Calculated properties

With r2SCAN, we obtain for Ni3CoPt4 (space group C2/m) a net spin moment of 0.8 μB/atom.
With r2SCAN, we obtain for Sc2MnAlO6 (scandium manganese aluminum oxide) (space group R3, #146) a net spin moment of 0.4 μB/atom.
With MS-PBEl, we obtain for ScNbMnFe (space group P42/mmc) a net spin moment of 0.0 μB/atom.
Calculations on Mn2IrCo2CuAl2 (space group P-4m2, #115) (P-4m2 configuration, 100% heteroatomic pairs) with r2SCAN yield a net spin moment of 1.2 μB/atom.
With PBEsol, we obtain for Y3MnAl3Sn2 intermetallic (space group P-62m, #189) a net spin moment of 0.2 μB/atom.
Calculations on Gd3MgCd12 intermetallic (space group P-6m2, #187) with PBEsol yield a net spin moment of 1.4 μB/atom.
Calculations on TiTa2Se4 (titanium tantalum selenide) (space group C2/m, #12) with PBEsol yield a net spin moment of 0.1 μB/atom.
With r2SCAN, we obtain for Mn2FePt2CoAl2 (space group P-4m2) (remark: doubtful: the run may have ended in a false, metastable or unconverged electronic or spin state) a net spin moment of 1.4 μB/atom.
With PBEsol, we obtain for CoNi3Au3In3 intermetallic (space group P3m1, #156) a net spin moment of 0.0 μB/atom.
Calculations on MoFe7 intermetallic (space group P-6m2, #187) with PBEsol+SOC yield a net spin moment of 0.1 μB/atom.
With SCAN, we obtain for La2MnFeO6 (space group R-3) a net spin moment of 0.7 μB/atom.
With r2SCAN, we obtain for D022 VPt3 (space group I4/mmm, #139) (-1% [001] uniaxial strain) a net spin moment of 0.3 μB/atom. Measurements on unstrained VPt3 (I4/mmm) find a saturation moment per atom of 0.025 μB (4.2 K, high-field magnetization to 150 kOe).
With PBEsol, we obtain for FeZr2Ga2 intermetallic (space group P4/mbm, #127) a net spin moment of 0.2 μB/atom.
Calculations on AuCuFe2O4 (gold copper iron oxide) (space group P-6m2, #187) with HSE12 yield a net spin moment of 1.2 μB/atom.
With PBEsol, we obtain for RuNi3Cu4 intermetallic (space group P-4m2, #115) a net spin moment of 0.3 μB/atom.
With BEEF-vdW, we obtain for paramontroseite vanadium(IV) oxide (space group Pnma, #62) (-1% [001] uniaxial strain) a net spin moment of 0.3 μB/atom.